Calculated properties

Li2MnTeO6 (R3) by r2SCAN+U → largest site-resolved magnetic moment 2.62 μ_B, saturation magnetization 0.37 T, energy by which FM order is favored over the best competing order 5 meV per magnetic atom
Ta3MnRu4 (P4/mmm) by DFT-r2SCAN → largest site-resolved magnetic moment 4.00 μ_B, saturation magnetization 0.48 T, absolute spin polarisation at the Fermi level 36 %, energy by which FM order is favored over the best competing order 5 meV per magnetic atom
Ca2MnO6Ta (P2_1/m, monoclinic) by DFT-HSE06 → largest site-resolved magnetic moment 3.35 μ_B, saturation magnetization 0.00 T, energy by which FM order is favored over the best competing order -3 meV per magnetic atom
CoHo3O6 (Cmc2_1, orthorhombic) by r2SCAN+U (remark: 4f moments left out) → largest site-resolved magnetic moment 2.78 μ_B, saturation magnetization 0.36 T, energy by which FM order is favored over the best competing order 1 meV per magnetic atom
LaNi4Pt (Cmmm, orthorhombic) by DFT-r2SCAN → largest site-resolved magnetic moment 0.56 μ_B, saturation magnetization 0.23 T, absolute spin polarisation at the Fermi level 54 %, energy by which FM order is favored over the best competing order 25 meV per magnetic atom
Cu3O8P2 (P-1, triclinic) by DFT-r2SCAN → largest site-resolved magnetic moment 0.70 μ_B, saturation magnetization 0.00 T, energy by which FM order is favored over the best competing order -16 meV per magnetic atom [measured: ordered moment = 0.68 μB (for Cu)]
CaMnO4Sr (I4mm, tetragonal) by DFT-r2SCAN → largest site-resolved magnetic moment 2.40 μ_B, saturation magnetization 0.00 T, energy by which FM order is favored over the best competing order -75 meV per magnetic atom
Ca16CoO32Si7 (P1, triclinic) by r2SCAN0 (remark: the magnetic order is undecided) → largest site-resolved magnetic moment 3.10 μ_B, saturation magnetization 0.09 T
F5LiNi2 (Cmcm, orthorhombic) by DFT-r2SCAN → largest site-resolved magnetic moment 1.70 μ_B, saturation magnetization 0.00 T, energy by which FM order is favored over the best competing order -19 meV per magnetic atom
As8In7IrS32 (I-4, tetragonal) by r2SCAN+rVV10 (remark: the magnetic order is undecided) → largest site-resolved magnetic moment 0.73 μ_B, saturation magnetization 0.02 T, energy by which FM order is favored over the best competing order 0.0 meV per magnetic atom
Nb4O13Tl4 (F-43m, cubic) by DFT-r2SCAN → largest site-resolved magnetic moment 0.57 μ_B, saturation magnetization 0.08 T, absolute spin polarisation at the Fermi level 8 %
Au4Ti (I4/m, tetragonal) by DFT-r2SCAN → largest site-resolved magnetic moment 0.57 μ_B, saturation magnetization 0.00 T, absolute spin polarisation at the Fermi level 0.00 %, energy by which FM order is favored over the best competing order -13 meV per magnetic atom
NiAs-type CoSb by r2SCAN+rVV10 → largest site-resolved magnetic moment 0.65 μ_B, saturation magnetization 0.00 T, absolute spin polarisation at the Fermi level 0.00 %, energy by which FM order is favored over the best competing order -10 meV per magnetic atom
Cu2OTi3 (P4_132, cubic) by DFT-r2SCAN (remark: the magnetic order is undecided) → largest site-resolved magnetic moment 0.43 μ_B, saturation magnetization 0.00 T, absolute spin polarisation at the Fermi level 0.00 %, energy by which FM order is favored over the best competing order -4 meV per magnetic atom
Co3Ni8O32P8Zn (P1, triclinic) by r2SCAN+U (remark: the magnetic order is undecided) → largest site-resolved magnetic moment 2.61 μ_B, saturation magnetization 0.06 T, energy by which FM order is favored over the best competing order -5 meV per magnetic atom
Co2FeSe4 (C2/m) by r2SCAN+rVV10 → largest site-resolved magnetic moment 3.03 μ_B, saturation magnetization 0.00 T, absolute spin polarisation at the Fermi level 0.00 %, energy by which FM order is favored over the best competing order -43 meV per magnetic atom
Bi2NiO6 (P321) by r2SCAN+rVV10 → largest site-resolved magnetic moment 1.52 μ_B, saturation magnetization 0.00 T
Co4Ir5 (Immm) by DFT-r2SCAN → largest site-resolved magnetic moment 1.91 μ_B, saturation magnetization 0.00 T, absolute spin polarisation at the Fermi level 0.00 %, energy by which FM order is favored over the best competing order -27 meV per magnetic atom
Fe8Mn (R-3, rhombohedral) by DFT-r2SCAN (remark: the magnetic order is undecided) → largest site-resolved magnetic moment 3.43 μ_B, saturation magnetization 2.66 T, absolute spin polarisation at the Fermi level 68 %, energy by which FM order is favored over the best competing order 0.9 meV per magnetic atom
O7Si2Ti2 (C2/m, monoclinic) by PBE0 → largest site-resolved magnetic moment 0.71 μ_B, saturation magnetization 0.00 T, energy by which FM order is favored over the best competing order -6 meV per magnetic atom
A15 IrTi3 (Pm-3n, cubic) by r2SCAN+rVV10 → largest site-resolved magnetic moment 0.33 μ_B, saturation magnetization 0.06 T, absolute spin polarisation at the Fermi level 1 %, energy by which FM order is favored over the best competing order -4 meV per magnetic atom
N8Ti7V (Fm-3m, cubic) by r2SCAN+rVV10 → largest site-resolved magnetic moment 1.42 μ_B, saturation magnetization 0.09 T, absolute spin polarisation at the Fermi level 16 %, energy by which FM order is favored over the best competing order 69 meV per magnetic atom
FeMg7O16Si4 (P-1, triclinic) by r2SCAN+U (remark: the magnetic order is undecided) → largest site-resolved magnetic moment 3.48 μ_B, saturation magnetization 0.16 T, energy by which FM order is favored over the best competing order -1 meV per magnetic atom
CoHfIn (Cmcm, orthorhombic) by DFT-r2SCAN → largest site-resolved magnetic moment 0.91 μ_B, saturation magnetization 0.00 T, absolute spin polarisation at the Fermi level 0.00 %, energy by which FM order is favored over the best competing order -26 meV per magnetic atom
GdO9Ta3 (P2_1/m, monoclinic) by r2SCAN+rVV10 → largest site-resolved magnetic moment 6.89 μ_B, saturation magnetization 0.00 T, energy by which FM order is favored over the best competing order -1 meV per magnetic atom
S32TcTi15 (Cm, monoclinic) by r2SCANh (remark: the magnetic order is undecided) → largest site-resolved magnetic moment 1.96 μ_B, saturation magnetization 0.04 T
ScMn6Sn6 (P6/mmm) by DFT-r2SCAN (remark: the magnetic order is undecided) → largest site-resolved magnetic moment 3.59 μ_B, saturation magnetization 0.00 T, absolute spin polarisation at the Fermi level 0.00 %, energy by which FM order is favored over the best competing order -2 meV per magnetic atom [measured: ordered moment = 2.19 μB (for Mn, 2 K, neutron diffraction)]
Ca(VO)2(PO4)2 (Fdd2) by r2SCAN+U (remark: the magnetic order is undecided) → largest site-resolved magnetic moment 0.75 μ_B, saturation magnetization 0.14 T, energy by which FM order is favored over the best competing order 0.0 meV per magnetic atom [measured: ordered moment = 0.9 μB (powder, for V, 1.8 K, saturation magnetization per V)]
GeMn6N2Zn (P4/mmm, tetragonal) by DFT-r2SCAN → largest site-resolved magnetic moment 3.23 μ_B, saturation magnetization 0.01 T, absolute spin polarisation at the Fermi level 5 %
Cu2MnSiTe4 (I-42m, tetragonal) by DFT-r2SCAN → largest site-resolved magnetic moment 4.36 μ_B, saturation magnetization 0.00 T, energy by which FM order is favored over the best competing order -8 meV per magnetic atom
Fe4GdO12Y3 (Pm, monoclinic) by DFT-HSE06 (remark: the magnetic order is undecided) → largest site-resolved magnetic moment 6.86 μ_B, saturation magnetization 0.36 T, energy by which FM order is favored over the best competing order -154 meV per magnetic atom
huebnerite MnO4W by DFT-r2SCAN → largest site-resolved magnetic moment 4.08 μ_B, saturation magnetization 0.00 T, energy by which FM order is favored over the best competing order -22 meV per magnetic atom [measured: ordered moment = 4.6 μB (for Mn, at a low temperature, by neutron powder diffraction, on a polycrystal)]